DFT results

Mg3SSe2 (#156) by DFT-PBEsol -> hole mass (harmonic mean over directions) 0.570 m_e
Ag3Cu3Sn2 (#25), +1.5% biaxial strain in the (100) plane, other dimensions held by DFT-PBE -> density of states within about 0.2 eV of the Fermi level 0.299 states/eV per atom, mean in-plane stress, positive in tension 2.357 GPa
Zr8N5 (#115) by PET-OMat-S (machine-learned potential) -> elastic constant C44 80.13 GPa, Poisson's ratio (Hill average) 0.284, longitudinal speed of sound in a polycrystal 6.354 km/s, transverse speed of sound in a polycrystal 3.487 km/s, elastic Debye temperature 469.1 K
HfZrTi2O8 (#8), +2.25% shear strain between [010] and [100] by DFT-PBEsol (remark: doubtful) -> hole mass (harmonic mean over directions) 4.439 m_e
Sn3SSeTe (#107), +1% biaxial strain in the (100) plane by DFT-PBEsol -> lattice constant c 18.33 Å, density 5.946 g/cm³, mean distance to the nearest neighbour 2.838 Å, shortest distance from Se to its first shell of neighbours 2.802 Å, longest distance from Se to its first shell of neighbours 3.487 Å, strain normal to the (100) plane -0.749 %
ZrPbS (#129), at 0.5 GPa by optB88-vdW -> calculated band gap 0.00 eV
K2CaV4O12 (#123) by PBE+U -> volume 17.8 Å³ per atom
CuBr, two-dimensional crystal by DFT-PBE -> calculated band gap 1.61 eV
Co2NiPt (#139) by DFT-PBE (remark: doubtful: it includes the strain energy of another functional's geometry) -> formation energy -0.04 eV per atom
Ir5Ni3Ge4 (Pmm2) by vdW-DF (remark: doubtful: it includes the strain energy of another functional's geometry) -> formation energy 0.11 eV per atom
cubic perovskite SrZrO3 by optB88-vdW (remark: doubtful) -> hole mass (harmonic mean over directions) 1.262 m_e
TiHfCSi (R3m), at 6 GPa by revTPSS -> volume 13.7 Å³ per atom
ZrNbTi2O8 (#21) by DFT (LDA) (remark: doubtful: the average over energy may be far from the value at the Fermi level itself, and can even change the other way) -> density of states within about 0.4 eV of the Fermi level 0.366 states/eV per atom
PbSiGe2 (Pmm2), +4.5% uniaxial strain along [100] by DFT-PBE -> volume 27.8 Å³ per atom
GaAlAs2 (#115), -3% biaxial strain in the (001) plane by GFN1-xTB (tight binding) -> energy relative to the unstrained cell 11.26 meV/atom, mean in-plane stress, positive in tension -2.750 GPa
InAlN2 (#8), +3% uniaxial strain along [100] by DFT (LDA) -> lattice constant a 12.38 Å, lattice constant b 3.257 Å, lattice constant c 5.720 Å, density 5.589 g/cm³, mean distance to the nearest neighbour 1.950 Å, shortest distance from In to its first shell of neighbours 2.087 Å
Cs3HBr2 (#187) by PET-MAD-S 1.6 (machine-learned potential) -> elastic constant C44 4.05 GPa, Poisson's ratio (Hill average) 0.328, longitudinal speed of sound in a polycrystal 2.135 km/s, transverse speed of sound in a polycrystal 1.081 km/s, elastic Debye temperature 102.6 K
cubic double perovskite Ba2YNbO6, -2% biaxial strain in the (111) plane by HSE06@PBE -> calculated smallest direct gap 4.839 eV; vs measured: unstrained Ba2YNbO6 (Fm-3m): band gap 3.8 eV (powder, diffuse reflectance)
rock-salt PbTe (Fm-3m), -1% biaxial strain in the (001) plane by DFT-PBEsol (remark: doubtful) -> mean electronic relative permittivity 31.50, long-wavelength refractive index (mean over directions) 5.612; vs measured: unstrained PbTe (Fm-3m): refractive index 5.63 (long-wavelength electronic limit); unstrained PbTe (rock-salt, Fm-3m): electronic permittivity 32.6
GeSiO4 (#69), at 4 GPa by HSE06@PBE -> calculated smallest direct gap 6.391 eV
RhPt (#166), +0.8% biaxial strain in the (0001) plane by PET-MAD-S 1.6 (machine-learned potential) -> volume 14.7 Å³ per atom
MgSiP2 (#156), on the lattice of MgSiAs2 by DFT-PBEsol -> calculated band gap 0.00 eV; vs measured: unstrained MgSiP2 (chalcopyrite, I-42d): band gap 2.03 eV
cubic perovskite PbHfO3 by PBE0 -> calculated smallest direct gap 4.209 eV; vs measured: PbHfO3 (perovskite, Pbam): band gap 3.4 eV (optical measurement)
LaFe2AsN (#63) by MS2 -> density of states within about 0.2 eV of the Fermi level 0.588 states/eV per atom